Computed values

formula; symmetry; system; theory; remark; result; expt.
Pt3Se4TeS; Cm; -; optB88-vdW; -; volume 22.5 Å³ per atom; -
ordered Sr0.75Ca0.25Ge; Cm, #8; -; MACE-MPA-0 (machine-learned potential); -; formation energy -0.64 eV per atom; -
ScZr2Mg; I-4m2, #119; -; optPBE-vdW; -; "density of states within about 0.2 eV of the Fermi level 1.225 states/eV per atom; mean Fermi velocity 2.385 10⁵ m/s; Drude plasma energy (mean over directions) 3.095 eV; Drude plasma energy (in the basal plane) 3.227 eV; Drude plasma energy (along c) 2.812 eV; resistivity times mean free path, ρλ (mean over directions) 14.31 10⁻¹⁶ Ω m²"; -
Co3PtN; Pm-3m; +2% biaxial strain in the (001) plane, other dimensions held; HSE06; -; magnetic moment 1.24 μB per atom; -
BaZnAg3; I4mm, #107; -; PET-OMat-S (machine-learned potential); -; volume 24.9 Å³ per atom; -
stannite Cu2CdSnTe4; -; +2.25% uniaxial strain along [100]; PET-MAD-S 1.6 (machine-learned potential); without LO-TO splitting; highest zone-center phonon 180 cm⁻¹; unstrained Cu2CdSnTe4 (I-42m): highest zone-centre phonon 196 cm⁻¹ (powder, Raman)
Ca2Si; Fm-3m; +3% uniaxial strain along [001]; PBEsol on HSE06 bands + spin-orbit coupling; -; "electron mobility at 300 K (mean over directions) 168.6 cm²/(V s); electron mobility at 300 K (along the stress) 140.9 cm²/(V s); electron mobility at 300 K (across the stress, on average) 182.4 cm²/(V s)"; -
tetragonal perovskite SRO; I4/mcm, #140; +1% uniaxial strain along [001]; r²SCAN; -; lowest optical phonon at the zone centre (negative if imaginary) -60.24 cm⁻¹; -
YAsV2O8; I-4m2, #119; -; rev-vdW-DF2+U; -; electron effective mass 1.97 electron masses; -
HfIr; P4/mmm, #123; on the lattice of NbIr; HSE06; without LO-TO splitting; highest zone-center phonon 164 cm⁻¹; -
ordered Sn0.2Si0.4Ge0.4; Cm, #8; -; HSEsol; -; electron effective mass 0.24 electron masses; -
ordered KNa0.5Li0.5ZnSe2; C222, #21; -; r²SCAN; -; "density 3.755 g/cm³; mean distance to the nearest neighbour 2.725 Å; lattice constant a 5.948 Å; lattice constant b 13.87 Å; lattice constant c 5.947 Å; mean distance from the Se site to its 4 nearest neighbours 2.571 Å"; -
ZnIn2SiN4; I-42m, #121; on the lattice of ZnIn2GeN4; r²SCAN; -; lowest optical phonon at the zone centre (negative if imaginary) 140.4 cm⁻¹; -
ordered Cs0.5K0.5MgSb0.25As0.75; I4mm, #107; +1.5% biaxial strain in the (001) plane, other dimensions held; PET-OMAD-S (machine-learned potential); without LO-TO splitting; highest zone-center phonon 295 cm⁻¹; -
Sr2ZnO3; Imm2, #44; -; HSE06; doubtful: two programs disagree under PBEsol; theoretical smallest direct gap 3.607 eV; -
Ca2Zn5O7; R3m, #160; -; PBEsol; -; hole mass (harmonic mean over directions) 0.847 m_e; -
K2ScSbS4; P2/m; -; r²SCAN+rVV10; -; electron effective mass 0.87 electron masses; -
Ca4MnFeN4; Cm; -; MACE-MPA-0 (machine-learned potential); not the ground state; volume 15.4 Å³ per atom; -
Ag2ZnAsS4; I-42m, #121; -; PET-OMAD-S (machine-learned potential); -; bulk modulus 66 GPa; -
MoCu2Ni; P4/mmm, #123; -; BLYP; -; theoretical band gap 0.00 eV; -
InAlP2; C2/m; -; HISS; -; density of states within about 0.4 eV of the Fermi level 0.299 states/eV per atom; -
hafnium trisulfide; P2_1/m, #11; +3% uniaxial strain along [100]; rVV10; without LO-TO splitting; highest zone-center phonon 493 cm⁻¹; unstrained HfS3 (P21/m): highest zone-centre phonon 524 cm⁻¹ (298 K, Ag mode, Raman)
Sr2AuP; Fm-3m, #225; -; PET-OMAD-S (machine-learned potential); -; formation energy -0.90 eV per atom; -
SnC5Si2; Amm2, #38; -; HSE06; -; formation energy 1.13 eV per atom; -